First-principles data

1. AlTiN2 (space group P4/mmm): DFT (r2SCAN) magnetic moment 0.00 μB per atom
2. alpha-ditantalum carbide, rich: C: DFT (r2SCAN) surface energy of the lowest termination of the easiest face at the C-rich limit 3.13 J/m², work function of the lowest termination of the easiest face at the C-rich limit 4.95 eV
3. GdZr6VO16 (space group P1): DFT (r2SCAN) (remark: the magnetic order is undecided) magnetic moment 0.29 μB per atom
4. Y3BiO6 (space group P-1): DFT (r2SCAN) density 6.04 g/cm³, energy above competing phases 83 meV/atom, cohesive energy 6.32 eV/atom
5. PtTi2O6 (space group P4_2/mnm): hybrid DFT (HSE06) calculated least direct gap 2.52 eV
6. indium(II) telluride (space group C2/m): DFT (r2SCAN) volume 37.5 Å³ per atom; vs measured: InTe (Fm-3m): volume 29.22 Å³/atom (diffraction)
7. BaPt4Cu(21-30) (space group P-6m2): DFT (r2SCAN) surface energy 1.52 J/m²
8. Rb2Ca7 (space group P-3m1): hybrid DFT (HSE06) calculated band gap 0.00 eV
9. potassium gallium disulfide (space group I-42d): r2SCAN+rVV10 density 2.92 g/cm³, energy above competing phases 56 meV/atom, cohesive energy 3.72 eV/atom
10. Y16Si11Te (space group P-4): DFT (r2SCAN) formation energy -0.86 eV per atom
11. InAs3O6 (space group P-1): DFT (r2SCAN) volume 17.3 Å³ per atom
12. Y12ScMg45 (space group R3m): DFT (r2SCAN) bulk modulus 43 GPa
13. Cu2HgSnTeSe3 (space group Cm): r2SCAN+rVV10 bulk modulus 60 GPa
14. BaSnS3(011) (space group Pnma): r2SCAN+rVV10 ionization energy 5.63 eV
15. Ag13In7Ga7IO28 (space group P3): r2SCANh magnetic moment 0.00 μB per atom
16. Hf2TaO5N (space group P21/c): DFT (r2SCAN) magnetic moment 0.00 μB per atom
17. CoCu7Al6 (space group R-3m), neutral missing Cu atom: DFT (r2SCAN) change of the net moment by a vacancy 0.00 μB
18. Ba2TaAs3 (space group C2/c): r2SCAN+rVV10 magnetic moment 0.00 μB per atom
19. MnRu3Ga4 (space group Im-3m): DFT (r2SCAN) shear modulus 99 GPa, Young's modulus 254 GPa
20. tungstia(11-20) (space group R3), on: cation: r2SCAN+U adsorption energy of H2O on a metal or metalloid ion -1.60 eV, adsorption energy of NH3 on a metal or metalloid ion -2.09 eV, adsorption energy of H2O on a metal or metalloid ion less that of NH3 0.48 eV
21. MgZrN2 (space group I4_1/amd): DFT (r2SCAN) volume 11.4 Å³ per atom
22. Zn5OS4 (space group P1): DFT (r2SCAN) magnetic moment 0.00 μB per atom
23. Li2CaMgAl2N4 (space group Pc): DFT (r2SCAN) shear modulus 88 GPa, Young's modulus 209 GPa
24. LiCaMg3N3 (space group R3m): hybrid DFT (HSE06) calculated band gap 3.28 eV